DFT results

| crystal | space group | case | experiment | method | remark | result |
|---|---|---|---|---|---|---|
| trigonal ordered GaSe0.625S0.375 | P3m1 | - | - | MACE-MPA-0+D3(BJ) (machine-learned potential) | - | C44 11.61 GPa; Hill-averaged Poisson ratio 0.253 |
| rhombohedral ordered Mg0.5Zn0.5O | R-3m | (10-10)-oriented surface, film 3.5 angstroms in thickness | - | MACE-MPA-0 (machine-learned potential) | - | surface energy 1.39 J m-2 |
| monoclinic hafnium titanium molybdenum nitride (Hf5TiMo2N4) | C2 | - | - | DFT-PBEsol | - | volume per atom 14.0 Å³ per atom |
| alpha-tin monoxide | P4/nmm | 2D slab, number of layers: 3 | - | PBE+D3(BJ) | - | cleavage energy 0.59 J m-2 |
| Ga2NP | R3m | neutral Ga vacancy (next to 3 N and 1 P), 28-atom cell | - | optB88-vdW | - | density of states within about 0.4 eV of the Fermi energy 0.229 states/eV per atom |
| orthorhombic SnGeSi2O8 | Imm2 | - | - | DFT-PBEsol | - | volume per atom 9.3 Å³ per atom |
| La2ScFeO6 | P-6m2 | (11-20) surface, 3.8 Å film | - | DFT-PBE | not the ground state | surface energy 0.56 J m-2 |
| tetragonal Ta-W-Al compound TaWAl6 | P4/mmm | neutral missing Ta atom (v_{Ta}), 32-atom simulation cell, with respect to the elemental phases | - | DFT-PBEsol | - | E_form 1.80 eV |
| metacinnabar (mercury sulfide) | - | (110)-oriented surface, film 14.6 angstroms in thickness | HgS (F-43m): optical gap = 0.54 eV (film, absorption edge from transmission and reflection) | DFT-HSE06 | - | calculated Eg^dir 1.136 eV |
| indium arsenide | - | neutral In antisite on the As site (In_{As}), supercell of 32 atoms, under arsenic-rich conditions | - | DFT-PBEsol | - | E_form 2.57 eV |
| trigonal ZrHfCN | P3m1 | neutral missing N atom (v_{N}), cell size N_atoms = 36 | - | DFT-r2SCAN | - | density of states within about 0.4 eV of the Fermi energy 0.295 states/eV per atom |
| rhombohedral nickel carbide | R-3c | - | - | DFT-PBEsol | - | density of states within about 0.4 eV of the Fermi energy 0.591 states/eV per atom |
| tetragonal ditungsten boride | I4/mcm | Fe substituting for W (Fe_{W}), 1-in-16 doping, with -2% equibiaxial strain parallel to (001) | - | BLYP | doubtful: it includes the strain energy of another functional's geometry | substitution energy 0.08 eV |
| Pd3Ni | C2/c | (001) surface, 6.6 Å film | - | DFT-PBEsol | - | density of states within about 0.2 eV of the Fermi energy 1.767 states/eV per atom; spin polarization ratio near the Fermi energy -70.93 %; largest local magnetic moment (spin contribution) 1.055 μ_B |
| monoclinic cadmium iron bromide (CdFeBr4) | C2/m | - | - | rVV10 | - | volume per atom 27.5 Å³ per atom |
| monoclinic AlGa2P2As | Cm | (010)-oriented surface, film 7.8 angstroms in thickness | - | DFT-PBEsol | - | surface energy 0.84 J m-2 |
| tetragonal SnRuSrBaO6 | I-4 | - | - | DFT (LDA) | - | total magnetic moment per atom 0.20 μB/atom |
| orthorhombic ordered PdGe0.5Si0.5 | Pmn2_1 | (100)-oriented surface, film 6.9 angstroms in thickness | - | DFT-PBEsol | - | density of states within about 0.2 eV of the Fermi energy 0.348 states/eV per atom |
| tetragonal platinum cadmium arsenide (Pt5CdAs) | P4/mmm | Pb substituting for As (Pb_{As}), site fraction 1/4 | - | PET-OMAD-S (machine-learned potential) | - | substitution energy 1.74 eV |
| rhombohedral dicalcium nitride | R-3m | - | - | DFT-PBEsol | - | ΔHf -0.86 eV/atom |
| trigonal ordered AlP0.5As0.5 | P3m1 | (11-20)-oriented surface, film 9.9 angstroms in thickness | - | DFT-PBE | - | ionization energy 5.56 eV |
| rock-salt hafnium nitride | - | (001)-oriented surface, film 9.1 angstroms in thickness | - | DFT-PBEsol | - | nearest-neighbor distance averaged over all atoms 2.172 Å; z_max − z_min of the slab's atomic positions 6.819 Å; minimum nearest-neighbour distance 2.096 Å |
| monoclinic Al6As4SbP | Cm | - | - | DFT-PBE | - | minimum nearest-neighbour distance 2.405 Å |
| Al3AsPSb | C2221 | - | - | PBEsol+D3 | - | direction-averaged hole mass mh (harmonic mean) 0.243 m0 |
| monoclinic ordered Sb2Se1.5Te1.5 | C2/m | 2D slab, number of layers: 2 | - | PBE+D3 | - | electron effective mass m* 0.10 m0 |
| delta-tungsten mononitride | P-6m2 | - | - | DFT-r2SCAN | - | density of states within about 0.4 eV of the Fermi energy 0.492 states/eV per atom |
| D019 Ni3Zr | P6_3/mmc | neutral Zr antisite on the Ni site (Zr_{Ni}), cell size N_atoms = 24 | - | DFT-r2SCAN | - | mean radial shift ⟨Δr⟩ of the defect's first neighbours (negative if inward) 0.084 Å; maximum host-atom displacement 0.183 Å |
| orthorhombic Nb2SC | Imm2 | - | - | DFT-PBE | without LO-TO splitting | highest optical phonon frequency at Γ 535 cm-1 |
| SrCaTi2O6 | - | (100) film, about 8 Å thick, with S for the outermost O | - | PBE0+D3(BJ) | - | calculated Eg^dir 3.165 eV |
| Zr2TaNbN4 | Pmm2 | - | - | WC | - | density of states within about 0.4 eV of the Fermi energy 0.347 states/eV per atom |
| Ta2NbGe6 | C222 | - | - | DFT-PBE | - | volume per atom 16.4 Å³ per atom |
| orthorhombic indium gallium aluminum arsenide (InGaAl6As8) | Imm2 | - | - | DFT-PBE | doubtful: it includes the strain energy of another functional's geometry | alloy formation enthalpy from the Amm2 parent compounds GaAl3As4 and InAl3As4 1.422 meV atom⁻¹ |